First-principles data

According to GGA-PBEsol, germanium ditelluride (GeTe<sub>2</sub>) [P4<sub>1</sub>2<sub>1</sub>2, tetragonal] has an average volume per atom of 31.6 Å^3/atom.
At the rVV10 level, AgGeSeS<sub>2</sub> [C2/m, monoclinic] shows an average volume per atom of 23.8 Å^3/atom.
According to HSE06, AuPt<sub>2</sub> [C2/m, monoclinic] has an average volume per atom of 16.0 Å^3/atom.
At the r²SCAN level, Al<sub>2</sub>Ir [C2/m, monoclinic] shows an average volume per atom of 14.5 Å^3/atom.
According to HSE06, LiMgPtP [F-43m] has an average volume per atom of 14.1 Å^3/atom.
According to r²SCAN, In<sub>3</sub>AlP<sub>2</sub>As<sub>2</sub> [P3m1, trigonal] (-1.5% axial strain in the [1-100] direction) has an average volume per atom of 25.5 Å^3/atom.
According to r2SCAN+SOC, TaAlSeCl<sub>4</sub> [C2, monoclinic] has an average volume per atom of 30.0 Å^3/atom.
At the r²SCAN level, baddeleyite-type TiO2 [P21/c] shows an average volume per atom of 9.7 Å^3/atom. Experimentally, it has a volume of 8.68 Å³/atom (diffraction).